First-principles data

C$_{6}$H$_{4}$Br$_{2}$O$_{2}$Se (Pc), pressurized to 1 GPa | rVV10 (remark: without LO-TO splitting) | highest zone-center phonon: 3066 cm⁻¹
VRuCoGa (P4mm) | HSE | lowest optical phonon at the zone centre (negative if imaginary): 144.3 cm⁻¹
IrPTe (Pmn2$_{1}$) | r²SCAN | formation energy: -0.5 eV per atom
Mn3Pd4In (I4/mmm) | r²SCAN (remark: not the ground state) | formation energy: -0.5 eV per atom
MgZnPt$_{6}$ (Fm$\bar{3}$m), (111) in-plane biaxial strain of -1.6% | HISS | volume: 14 Å³ per atom
Co$_{2}$AlSi$_{2}$ (P$\bar{3}$m1), ε$_{biax}$ = -3% in the (0001) plane, all other strains zero | MACE-MPA-0 (machine-learned potential) | energy relative to the unstrained cell: 30.70 meV/atom | mean in-plane stress, positive in tension: -14.24 GPa
orthorhombic caesium lead bromide, -2% [001] uniaxial strain | r²SCAN | volume: 38 Å³ per atom; vs experimental value: unstrained CsPbBr3 (Pnma): volume = 39.83 Å³/atom (diffraction)
SrCd$_{2}$YTe$_{4}$ (P2/m) | MACE-MPA-0 (machine-learned potential) | lowest optical phonon at the zone centre (negative if imaginary): 18.90 cm⁻¹
Mo$_{2}$Pt$_{2}$Se$_{7}$Te (P3m1) | rev-vdW-DF2 | volume: 22 Å³ per atom
NaZnP (P$\bar{6}$m2) | r²SCAN | calculated smallest direct gap: 1.367 eV
Hf$_{2}$FePtSb$_{2}$ (I$\bar{4}$2d), (001) in-plane biaxial strain of -2.4% | r²SCAN | volume: 19 Å³ per atom
beta-LiVPO$_{5}$ | GGA-PBEsol | formation energy: -2.4 eV per atom
LaYRh$_{2}$In$_{4}$ (C2/m), pressurized to 1.5 GPa | r²SCAN | longest distance from Rh to its first shell of neighbours: 3.225 Å | change in volume: -1.615 %
Sb$_{3}$Se$_{4}$ (R$\bar{3}$m), -3.6% [11$\bar{2}$0] uniaxial strain | MN12-SX | calculated band gap: 0.0 eV
Sc$_{2}$Rh$_{4}$Ag$_{2}$B (I4/mmm), lattice fixed to that of Sc$_{2}$Rh$_{4}$Cu$_{2}$B | GGA-PBEsol | density of states within about 0.2 eV of the Fermi level: 0.317 states/eV per atom
NbAg$_{5}$Zn$_{4}$ (P4/mmm) | PBEsol+DMFT | largest lasting moment of a d shell in the paramagnet: 0.178 μB | largest instantaneous moment of a d shell: 1.795 μB | mass enhancement of the quasiparticles: 1.067
CsNa$_{2}$Bi (Fm$\bar{3}$m), lattice fixed to that of CsNa$_{2}$Sb | HSEsol | calculated band gap: 0.8 eV
antiperovskite Ca$_{3}$SnO (Pm$\bar{3}$m), (110) in-plane biaxial strain of +1.5% | WC | energy relative to the unstrained cell: 4.241 meV/atom | mean in-plane stress, positive in tension: 2.039 GPa
UCo$_{3}$ (R$\bar{3}$m), (0001) in-plane biaxial strain of +1.5% | GGA-PBEsol | volume: 13 Å³ per atom
CdGaBiTe (R3m) | r²SCAN | calculated band gap: 0.0 eV
CrC$_{2}$ (P6/mmm), lattice fixed to that of CrB$_{2}$ | LDA (VWN) | magnetic moment: 0.6 μB per atom
C$_{6}$H$_{15}$N$_{3}$O$_{7}$ (P2$_{1}$) | rVV10 | volume: 9 Å³ per atom; vs experimental value: volume = 8.83 Å³/atom (293 K, diffraction)
C$_{16}$H$_{10}$ZnN$_{4}$S$_{4}$ (C2), (010) in-plane biaxial strain of +2% | DFT-LDA (remark: doubtful) | electron effective mass: 2.48 electron masses
PtCd$_{15}$ (P$\bar{6}$m2) | r²SCAN | density of states within about 0.4 eV of the Fermi level: 0.239 states/eV per atom
MoHf$_{2}$Se$_{3}$Te$_{3}$ (P3m1) | SG4 | density of states within about 0.2 eV of the Fermi level: 0.286 states/eV per atom
V$_{3}$Ga$_{3}$Al$_{2}$ (Pmmm) | r²SCAN | volume: 14 Å³ per atom
CuIn$_{6}$Sb$_{2}$ (P$\bar{6}$2m), ordered, space group P$\bar{6}$2m, 42% unlike pairs | BEEF-vdW | density of states within about 0.4 eV of the Fermi level: 0.455 states/eV per atom
NaInAs (C2/m), -0.5% biaxial strain in the (001) plane | TM | density of states within about 0.2 eV of the Fermi level: 0.069 states/eV per atom
Ge$_{3}$Bi$_{2}$Te$_{6}$ (R3m) | rVV10 | density of states within about 0.4 eV of the Fermi level: 0.243 states/eV per atom
LiLa2OsO6 (P21/c) | BEEF-vdW | magnetic moment: 0.3 μB per atom
V$_{4}$SSe$_{6}$Te (Cm) | rev-vdW-DF2 | volume: 20 Å³ per atom
HfMoNiGa$_{5}$ (Pmm2) | GGA-PBEsol | volume: 15 Å³ per atom